Calculated properties

With GGA-PBEsol, we obtain for Ca2LaNbO6 (space group C2/m) a bulk modulus B of 136 GPa.

Calculations on Ca2MnN2 (space group C2/m) with HSE yield a calculated energy gap of 0.76 eV.

With DFT-LDA, we obtain for V5Mo2 (space group I4/mmm) (P = 2.5 GPa) a N(E) within ~0.2 eV of EF of 1.193 states/eV per atom.

With GGA-PBEsol, we obtain for MoAu2 (space group Fd-3m) a cell volume per atom of 17.1 A^3/atom.

Calculations on wurtzite MgSe (space group P63mc) (+0.75% uniaxial strain along [1-100]) with PET-OMat-S+D3(BJ) (machine-learned potential) (remark: without LO-TO splitting) yield an ω_max(Γ) of 295 cm^-1.

With SevenNet-0 (machine-learned potential), we obtain for MgGeP2 (space group P-4m2) a cell volume per atom of 22.5 A^3/atom.

With GAM, we obtain for TiAlO3 (space group R-3) (+1% biaxial strain in (0001), no Poisson relaxation) a N(E) within ~0.2 eV of EF of 0.443 states/eV per atom, a spin polarization near the Fermi level of 100 % and a maximum local spin moment of 0.891 μB.

With rVV10, we obtain for V2O5 (space group P-1) (remark: without LO-TO splitting) an ω_max(Γ) of 974 cm^-1. As measured, V2O5 (Pmmn) has a highest zone-centre phonon of 992 cm⁻¹ (Raman spectroscopy).

Calculations on NaFeS3 (space group R-3) (+2% biaxial strain in (0001), no Poisson relaxation) with GGA-PBEsol yield a frequency of the lowest Γ-point optical mode (negative values denote imaginary frequencies) of 55.41 cm^-1.

Calculations on HfNi2P2 (space group P-3m1) with HSE yield a calculated energy gap of 0.00 eV.

Calculations on YAu2Ge2 (space group I4/mmm) with HSEsol yield a N(E) within ~0.2 eV of EF of 0.173 states/eV per atom.

With r2SCAN+D3(BJ), we obtain for HfZrTi2S8 (space group P3m1) (-2% uniaxial strain along [11-20]) an a-axis lattice constant of 3.531 Å, a unit-cell edge length c of 23.14 Å, a density ρ of 4.185 g/cm3, a nearest-neighbor distance averaged over all atoms of 2.475 Å, a shortest bond length from S to its first coordination sphere of 2.433 Å and a longest S bond length in the first coordination shell of 2.539 Å.

With optB88-vdW, we obtain for Rh2PdAl (space group P4/mmm) a N(E) within ~0.2 eV of EF of 0.767 states/eV per atom and an average Fermi velocity of 4.282 10⁵ m/s.

With HSE12s, we obtain for VMo2CrO6 (space group R3) (at 2 GPa) a N(E) within ~0.2 eV of EF of 0.332 states/eV per atom.

With r2SCAN+D3(BJ), we obtain for Cu2MoBr6 (space group R-3) a formation enthalpy of -0.71 eV per atom.

Calculations on TaWSSe3 (space group P3m1) with optB88-vdW yield a frequency of the lowest Γ-point optical mode (negative values denote imaginary frequencies) of 21.04 cm^-1.